First-principles data

In(NO2)Cl2 (C2/c, monoclinic) by rev-vdW-DF2 => net magnetic moment μ 0.0 μ_B/atom
BeTiF6 (Fm-3m, cubic) by HSE06 hybrid DFT => calculated E_g^dir 6.43 eV
ZnGa2GeN4 (I-42m) by HSE06 hybrid DFT => net magnetic moment μ 0.0 μ_B/atom
WNiP2 (P63/mmc, hexagonal) by r2SCAN, from the optical spectrum => ω_p,intra 3.49 eV
CePdGe (Pnma, orthorhombic) by r2SCAN meta-GGA => ΔE_f -1.0 eV atom⁻¹
MgRuSb (F-43m, cubic) by r2SCAN meta-GGA => net magnetic moment μ 0.0 μ_B/atom
TlInS2 (C2/c) by HSE06 hybrid DFT => calculated E_g^dir 2.15 eV, calculated E_g (with SOC) 2.05 eV; vs experiment: smallest direct gap 2.58 eV (layered, 10 K, absorption and reflection spectroscopy), band gap 2.2 eV (indirect)
Zr2InC MAX phase, wavelength: 450, thickness: 10 by DFT (PBEsol) => lowest plasma energy E_p over electric-field directions 1.84 eV, reflectance at 450 nm 46 %, −ε_1/ε_2 at 450 nm 0.00, lightness L* 77, CIE a* 0.00, b* 5
Zr2Te4O11Cl2 (P-1, triclinic) by r2SCAN+rVV10 => ΔE_f -2.0 eV atom⁻¹
Ca3PtO4 (Immm) by r2SCAN+rVV10 => net magnetic moment μ 0.0 μ_B/atom
TbBiNb2O8 (C2) by r2SCAN meta-GGA => maximum electromechanical coupling coefficient k_t² 0.6 %, largest d_33 over all crystal orientations 6.8 pC/N, largest e_33 over all crystal orientations 0.59 C/m2, max. clamped-film piezoelectric constant e31,f 1.15 C/m2, highest longitudinal piezoelectric g constant 26.4 mV m/N, maximum energy harvesting figure of merit e31,f²/ε 5.8 GPa
tetragonal NaAlH4 by r2SCAN meta-GGA => frequency of the highest optical mode at q = 0 neglecting LO–TO splitting 1815 cm-1, Raman shift of the strongest line from 120 to 400 cm⁻¹ 200 cm-1, scattering efficiency S of the strongest band at Raman shifts from 120 to 400 cm⁻¹ 125.3 10⁻⁹ per cm and steradian, Raman efficiency summed over all non-longitudinal modes between 120 and 400 cm⁻¹ 237.6 10⁻⁹ per cm and steradian, area of the dominant Raman band in the 120–400 cm⁻¹ window normalised to the whole-spectrum area 10 %; vs experiment: highest zone-centre phonon 1762 cm⁻¹ (Raman)
HgVAsO6 (P3, trigonal) by HSE06 hybrid DFT => calculated energy gap 2.5 eV
Lu3Y2Ge3 (Cmcm, orthorhombic) by r2SCAN, from the Fermi surface => average plasma frequency 1.91 eV
CsHg2I5 (I4/mcm) by HSE06 hybrid DFT => calculated energy gap 2.3 eV
CdGeP2 chalcopyrite by r2SCAN+rVV10 with independent particles and HSE06's gap => ion-clamped dielectric constant within the independent-particle approximation (IPA) 10.08, difference in optical absorption threshold between polarizations 0.23 eV, photovoltaic efficiency limit for an absorber thickness of 500 nm 22.7 %, α at λ = 589 nm 2.40 per μm; vs experiment: electronic permittivity 9.85 (chalcopyrite)
KBiO2 (Cm, monoclinic) by r2SCAN meta-GGA => static relative permittivity 33
CaIrH3 (Pm-3m, cubic) by DFT (PBEsol) => 300 K nanowire resistivity for a square cross section 8 nm on a side 4.4 μΩ cm
ZrTa2H6 (I4/mmm, tetragonal), element: H by a learned potential, harmonic, on a structure that the potential relaxed and DFT didn't => lowest zone-center optical phonon frequency (MLIP, imaginary shown as negative) 110 cm-1, highest zone-centre mode wavenumber from an ML force field neglecting LO/TO splitting 1439 cm-1, MLIP-predicted frequency of the softest cell-doubling mode (negative for an unstable mode) 47 cm-1, wavenumber of the largest imaginary mode from a machine-learned force field (written as negative, 0 if absent) 0 cm-1, maximum phonon frequency (machine-learning potential) 1468 cm-1, ⟨ω_ph⟩ (ML potential) 902 cm-1
TiAl2Ge (I4/mmm, tetragonal) by phonons alone in r2SCAN, at 300 K => electron λ_mfp (300 K, r2SCAN) 6.2 nm
SrCa3Pt (I4mm, tetragonal) by r2SCAN meta-GGA => average volume per atom 38 Å³/atom
K2WO4 (Fd-3m), temperature: 300 by Boltzmann equation in PET-MAD, on a structure that the potential relaxed and DFT didn't => mean lattice thermal conductivity κ_L at 300 K (BTE, machine learning potential) 1.70 W/m·K, lattice thermal conductivity along the most conductive direction at 300 K from the Boltzmann transport equation with a machine-learned potential 1.70 W/m·K, smallest eigenvalue of κ_lat (ML potential, phonon BTE, T = 300 K) 1.70 W/m·K, ratio of largest to smallest principal lattice thermal conductivity at 300 K from the phonon Boltzmann equation with a machine-learnt potential 1.00, average lattice thermal conductivity without isotope scattering at 300 K from the Boltzmann transport equation with a machine-learned interatomic potential 1.72 W/m·K, mean ratio of phonon linewidth to phonon frequency at 300 K from the Boltzmann equation with MLIP force constants 4.7 %
SrAlSiH (P-3m1, trigonal) by r2SCAN+D3 => mass density 3.13 g/cm3, ΔE vs. competing phases 14 meV atom⁻¹
ThSn2 (Cmcm, orthorhombic) by linear response in PBEsol => electron-phonon coupling constant 0.22